{"compound": "HfGe₂ (hafnium digermanide)", "space_group": "Cmcm, #63", "method": "r²SCAN", "longest distance from Hf to its first shell of neighbours [Å]": 3.125}
{"compound": "AlGaS2Te", "space_group": "Pmm2", "method": "SCAN0", "calculated smallest direct gap [eV]": 4.199}
{"compound": "CS2", "space_group": "P42/mnm", "method": "DFT-LDA", "remark": "doubtful", "hole mass (harmonic mean over directions) [m_e]": 0.935}
{"compound": "IrMo", "space_group": "Pnma, #62", "system": "uniaxially strained by -2% along [001]", "method": "r²SCAN", "longest distance from Ir to its first shell of neighbours [Å]": 2.809, "mean transverse strain [%]": 0.576}
{"compound": "VTi₂ScO₆", "space_group": "R3, #146", "method": "r²SCAN", "formation energy [eV per atom]": -3.23}
{"compound": "Al₂Cu₃Ir₂Nb", "space_group": "P3m1, #156", "method": "SevenNet-0 (machine-learned potential)", "volume [Å³ per atom]": 14.9}
{"compound": "Ru3Pt", "space_group": "Imm2", "method": "GGA-PBEsol", "formation energy [eV per atom]": 0.05}
{"compound": "Cu3As2O8", "space_group": "P-1", "system": "-0.75% uniaxial strain along [100]", "method": "PET-OMat-S (machine-learned potential)", "remark": "not the ground state", "volume [Å³ per atom]": 12.8, "experiment": "unstrained Cu3As2O8 (P21/c): volume = 11.85 Å³/atom (diffraction)"}